Calculated properties

At the PET-OMAD-S (machine-learned potential) level, trigonal Hf2TiC3 (space group P-3m1, No. 164) shows a formation energy of -0.95 eV/atom.

In the lab, Co0.75Mn0.25 (alloy, Fm-3m) shows an ordered moment of 0.6 μB (for Co, average moment). At the r2SCAN meta-GGA level, cubic MnCo3 (space group Pm-3m, No. 221) shows a density of states within about 0.2 eV of the Fermi level of 0.738 states/eV per atom, a mean Fermi velocity of 3.326 10⁵ m/s, a spin polarisation near the Fermi level of -59.22 % and a largest spin moment on one atom of 3.559 μB.

Experimentally, unstrained Sr3Fe2O5Br2 (I4/mmm) has a = 3.955, c = 25.415 Å (diffraction). According to PBE+D3(BJ), tetragonal Sr3Fe2O5Br2 (space group I4/mmm, No. 139) (+1.5% uniaxial strain along [001]) has a lattice constant a of 3.918 Å, a lattice constant c of 25.94 Å, a density of 5.125 g/cm³, a mean distance to the nearest neighbour of 2.307 Å, a shortest distance from Sr to its first shell of neighbours of 2.539 Å and a longest distance from Sr to its first shell of neighbours of 2.874 Å.

At the DFT-LDA level, orthorhombic HfSi3O8 (space group Immm, No. 71) shows a computed smallest direct gap of 3.353 eV.

At the MACE-MPA-0 (machine-learned potential) level, hexagonal NdIr3B2 (space group P6/mmm, No. 191) (+2.4% uniaxial strain along [11-20], other dimensions held) shows an energy relative to the unstrained cell of 9.788 meV/atom and a uniaxial stress, positive in tension of 9.115 GPa.

At the GFN1-xTB (tight binding) level, Ga4P3As (space group Cm) shows a bulk modulus of 66 GPa.

According to GGA-PBE, monoclinic HfWO5 (space group Pm, No. 6) (-1% biaxial strain in the (001) plane) has an energy relative to the unstrained cell of 2.702 meV/atom and a mean in-plane stress, positive in tension of -3.156 GPa.

According to r2SCAN+rVV10, WRe3STe7 (space group Pm) has a mean distance from the Re site to its 8 nearest neighbours of 2.738 Å.

At the r2SCAN meta-GGA level, cubic rhenium ditelluride (space group Pa-3, No. 205) (remark: doubtful) shows a density of states within about 0.4 eV of the Fermi level of 0.989 states/eV per atom.

When InN (P63mc) is measured, the Vickers hardness is 11.2 GPa and the Debye temperature is 660 K (298 K). When InN (P63mc) is measured, the C44 is 55 GPa (film, grazing-incidence inelastic x-ray scattering). At the GGA-PBE level, w-indium mononitride shows an elastic constant C44 of 47.41 GPa, a Poisson's ratio (Hill average) of 0.311, a Vickers hardness (empirical estimate) of 8.099 GPa, a longitudinal speed of sound in a polycrystal of 5.404 km/s, a transverse speed of sound in a polycrystal of 2.829 km/s and an elastic Debye temperature of 374.2 K.

According to rev-vdW-DF2, hexagonal ScNbN2Cl2 (space group P-6m2, No. 187) has a bulk modulus of 57 GPa.

As measured, unstrained InP (cubic, F-43m) has an electron mass of 0.08 m_e. According to RPBE, zinc-blende indium monophosphide (+2.4% biaxial strain in the (001) plane, other dimensions held) has a mean electron effective mass of 0.04 m_e.

According to GW (G₀W₀@PBE), trigonal Mo2S3Te (space group P3m1, No. 156) (+0.75% uniaxial strain along [0001]) has a computed band gap of 0.82 eV.

In the lab, unstrained V3Pt (Pm-3n) shows a volume of 13.89 Å³/atom (diffraction). According to MEAM (force field), A15 V3Pt (-1.5% biaxial strain in the (110) plane) has a volume of 13.9 Å³/atom.

Experimentally, SiC (P63mc) has a band gap of 3.02 eV (6H). According to HSE06+D4, 6H-carborundum (space group P6_3mc, No. 186) (started as P63mc (form 1)) has a computed band gap of 2.94 eV.

According to GGA-PBEsol, tetragonal InAsN2 (space group P-4m2, No. 115) has a volume of 14.4 Å³/atom.

According to GGA-PBE, orthorhombic PTaO4 (space group Cmmm, No. 65) (on the lattice of AsTaO4) has a mean distance to the nearest neighbour of 2.042 Å and a mean distance from the P site to its 6 nearest neighbours of 2.123 Å.

As measured, Pt (Fm-3m) has a volume of 15.08 Å³/atom (diffraction). According to GFN1-xTB (tight binding), fcc platinum has a volume of 17.3 Å³/atom.

At the GGA-PBEsol level, rhombohedral TaGe2Sb (space group R3m, No. 160) shows a density of states within about 0.2 eV of the Fermi level of 0.544 states/eV per atom and a mean Fermi velocity of 3.896 10⁵ m/s.

As measured, Si3N4 (P63/m) at ambient pressure has a volume of 10.39 Å³/atom (150 K, diffraction). At the SevenNet-0 (machine-learned potential) level, willemite-II trisilicon tetranitride (at 12 GPa) shows a volume of 9.3 Å³/atom.

When Li2ThN2 (P-3) at ambient pressure is measured, the volume is 13.11 Å³/atom (diffraction). At the MACE-MPA-0 (machine-learned potential) level, Li2ThN2 (space group P-3) (at 6 GPa) shows a volume of 12.4 Å³/atom.

According to PBE+D3(BJ), orthorhombic NaBBr4 (space group Cmcm, No. 63) (remark: doubtful: it relaxed to a cell whose proportions differ from the given one's by over 8%) has a volume of 28.5 Å³/atom.

According to MACE-MPA-0 (machine-learned potential), orthorhombic HfTi2MoSi4 (space group Pmm2, No. 25) has a formation energy of -0.43 eV/atom.

According to r2SCAN+rVV10, orthorhombic Cr2AsBr2I (space group Pmm2, No. 25) (on the lattice of Cr2PBr2I) has a density of states within about 0.2 eV of the Fermi level of 0.305 states/eV per atom, a spin polarisation near the Fermi level of 84.52 % and a largest spin moment on one atom of 3.353 μB.

At the HSE06 hybrid DFT level, a sheet of moly disulfide (+1.5% uniaxial strain along a shortest lattice vector) shows a computed smallest direct gap of 2.231 eV.

According to GGA-PBE, monoclinic Zr2GaSi3 (space group C2/m, No. 12) has a density of 5.428 g/cm³, a mean distance to the nearest neighbour of 2.594 Å, a lattice constant a of 14.78 Å, a lattice constant b of 3.752 Å, a lattice constant c of 7.426 Å and a β of the conventional cell of 90.05 °.

Experiment gives MoN (hexagonal) a density of 9.2 g/cm³ (298 K). According to GGA-PBEsol, NiAs-type molybdenum mononitride has a density of 9.245 g/cm³, a mean distance to the nearest neighbour of 2.155 Å, a lattice constant a of 2.897 Å, a lattice constant c of 5.432 Å and a mean distance from the Mo site to its 6 nearest neighbours of 2.155 Å.

According to GFN1-xTB (tight binding), cubic Si5Ge3 (space group P-43m, No. 215) has a volume of 22.8 Å³/atom.

According to GGA-PBEsol, tetragonal Sr2NbPbO6 (space group P4/mmm, No. 123) has a density of states within about 0.2 eV of the Fermi level of 0.085 states/eV per atom.

At the GGA-PBEsol level, Ge2SSe (space group P4/mmm) shows a volume of 20.3 Å³/atom.

Measurements on Sc3BIn (Pm-3m) find a volume of 18.96 Å³/atom (diffraction). At the GGA-PBE level, perovskite-type Sc3BIn shows a volume of 20.6 Å³/atom.

At the PBE+D3(BJ) level, monoclinic Bi2Sb2S3Te3 (space group Cm, No. 8) (+0.75% uniaxial strain along [010]) (remark: doubtful: the gap is so narrow that the bands may be crossed or inverted) shows a computed band gap of 0.09 eV.